{"compound": "ordered Mg0.5Zn0.5Cl2", "system": "free-standing 2D crystal", "method": "DFT (PBEsol)", "formation enthalpy [eV atom⁻¹]": -1.55}
{"compound": "caesium germanium iodide", "space_group": "P4/mbm", "method": "DFT-LDA", "remark": "doubtful: it includes the strain energy of another functional's geometry", "formation enthalpy [eV atom⁻¹]": -1.13}
{"compound": "ordered Ga0.5Al1.5O3", "space_group": "R3", "system": "+4.5% [0001] uniaxial strain, lateral dimensions fixed", "method": "DFT (PBEsol)", "mean NN distance [Å]": 1.896, "shortest O–neighbor distance in the first coordination shell [Å]": 1.890, "longest O bond length in the first coordination shell [Å]": 2.127}
{"compound": "LiAlO2", "space_group": "P41212", "system": "+1% biaxial strain in the (001) plane, other dimensions held", "method": "DFT (PBEsol)", "average electron effective mass [m0]": 0.47}
{"compound": "ScBi2AlO6", "space_group": "R3", "system": "ε_biax = +2% in the (0001) plane", "method": "AM05", "hole conductivity effective mass (directional harmonic mean) [m0]": 2.442}
{"compound": "Sn2PbSi", "space_group": "Pmm2", "system": "ε_biax = +1.5% in the (001) plane", "method": "MACE-MPA-0 (machine-learned potential)", "mean atomic volume [Å3/atom]": 33.0}
{"compound": "RhCuAl", "space_group": "P3m1", "system": "under 9 GPa pressure", "method": "revTPSS", "calculated band gap [eV]": 0.00}
{"compound": "ScInN2", "space_group": "R-3m", "method": "r2SCAN meta-GGA", "average electron effective mass [m0]": 0.73}
{"compound": "ordered InP0.5As0.5", "space_group": "P-4m2", "method": "DFT (PBE)", "remark": "doubtful", "VRH shear modulus G [GPa]": 25.41, "modulus of elasticity (Hill average) [GPa]": 65.80, "elastic stiffness constant C11 [GPa]": 91.65, "elastic stiffness constant C12 [GPa]": 27.11, "elastic stiffness constant C13 [GPa]": 41.63, "elastic stiffness constant C33 [GPa]": 77.21}
{"compound": "In2Ga2P3As", "space_group": "R3m", "system": "ε_biax = -1.5% in the (0001) plane", "method": "RPBE", "mean atomic volume [Å3/atom]": 24.9}
{"compound": "Ruddlesden-Popper Sr2ZrO4", "space_group": "I4/mmm", "method": "DFT (PBEsol)", "remark": "without LO-TO splitting", "top zone-centre optical mode [cm^-1]": 599}
{"compound": "Cd5BeS3Se3", "space_group": "P3m1", "method": "PBE+rVV10L", "remark": "doubtful: it includes the strain energy of another functional's geometry", "formation enthalpy [eV atom⁻¹]": -0.60}
{"compound": "NbPSe", "space_group": "Immm", "system": "+3% uniaxial strain parallel to [010]", "measured": "unstrained NbPSe (Immm): volume = 17.15 Å³/atom (diffraction)", "method": "PET-MAD-S 1.6 (machine-learned potential)", "mean atomic volume [Å3/atom]": 17.7}
{"compound": "Ba2TiPbO6", "space_group": "P4/mmm", "method": "MACE-MPA-0 (machine-learned potential)", "remark": "without LO-TO splitting", "top zone-centre optical mode [cm^-1]": 645}
{"compound": "Ta2VMn", "space_group": "P2/m", "method": "MACE-MPA-0 (machine-learned potential)", "VRH shear modulus G [GPa]": 79.20, "modulus of elasticity (Hill average) [GPa]": 212.1, "polycrystalline Poisson's ratio ν (Hill average)": 0.339, "polycrystalline longitudinal sound velocity [km/s]": 5.070, "vt (polycrystal) [km/s]": 2.501, "θD from the mean sound velocity [K]": 336.5}
{"compound": "In6Al2P7As", "space_group": "P3m1", "method": "GFN1-xTB (tight binding)", "mean atomic volume [Å3/atom]": 25.2}
{"compound": "rutile TiO2", "space_group": "P42/mnm", "system": "-1% biaxial strain in the (001) plane", "method": "Buckingham (force field)", "E_strain [meV/atom]": 2.931, "half-trace of the in-plane stress tensor (compression negative) [GPa]": -4.708}
{"compound": "Ba2HfCrO6", "space_group": "I4/mmm", "method": "r2SCAN meta-GGA", "maximum local spin moment [Bohr magnetons]": 2.040}
{"compound": "MoReS4", "space_group": "P-6m2", "method": "DFT-LDA", "mean atomic volume [Å3/atom]": 16.6}
{"compound": "SnCdO2", "space_group": "P4mm", "system": "under 4.5 GPa pressure", "method": "HSE06@PBE", "calculated band gap [eV]": 0.70}
{"compound": "Ti4Ir7Co", "space_group": "C2/m", "method": "PET-OMat-S (machine-learned potential)", "frequency of the lowest Γ-point optical mode (negative values denote imaginary frequencies) [cm^-1]": -105.4}
{"compound": "TaW5", "space_group": "P2/m", "method": "r2SCAN+rVV10", "remark": "doubtful: it includes the strain energy of another functional's geometry", "formation enthalpy [eV atom⁻¹]": -0.05}
{"compound": "Re3Cr3Pt2", "space_group": "Amm2", "method": "PET-OMat-S (machine-learned potential)", "frequency of the lowest Γ-point optical mode (negative values denote imaginary frequencies) [cm^-1]": 102.7}
{"compound": "Sc2InAlN4", "space_group": "C2/m", "system": "+2.4% [100] uniaxial strain, lateral dimensions fixed", "method": "PET-OMat-S (machine-learned potential)", "E_strain [meV/atom]": 7.228, "σ (uniaxial, tension positive) [GPa]": 8.464}
{"compound": "MoTeBr", "space_group": "F-43m", "method": "GLLB-SC", "calculated band gap [eV]": 1.00}
{"compound": "InGaAlP3", "space_group": "P3m1", "method": "DFT (PBE)", "hole conductivity effective mass (directional harmonic mean) [m0]": 0.248}
{"compound": "CaInGe", "space_group": "P-62m", "method": "DFT-LDA", "remark": "doubtful", "DOS within ~0.2 eV of EF [states/eV per atom]": 0.341}
{"compound": "palladium", "method": "DFT (PBE)", "remark": "doubtful", "energy relative to hcp [meV/atom]": -36.71}
{"compound": "Rb3Ca2Cl7", "space_group": "I4/mmm", "system": "+2% equibiaxial strain in (110), other strain components zero", "method": "DFT (PBEsol)", "mean NN distance [Å]": 2.871, "shortest Rb–neighbor distance in the first coordination shell [Å]": 3.270, "longest Rb bond length in the first coordination shell [Å]": 3.853}
{"compound": "zirconium(IV) telluride", "system": "free-standing 2D crystal, in-plane εxx = εyy = +1.5%", "method": "DFT (PBEsol)", "remark": "doubtful", "E_strain [meV/atom]": 3.708}
{"compound": "PdInSn2", "space_group": "P-3m1", "system": "-1.2% biaxial strain in the (10-10) plane", "method": "PET-OMat-S (machine-learned potential)", "mean atomic volume [Å3/atom]": 24.7}
{"compound": "BaHf3O6", "space_group": "P4/mmm", "method": "DFT (PBEsol)", "D_calc [g/cc]": 9.407, "mean NN distance [Å]": 2.179, "a-axis length [Å]": 4.091, "lattice parameter c [Å]": 8.110, "first-shell ⟨d⟩ at the Hf site [Å]": 2.409}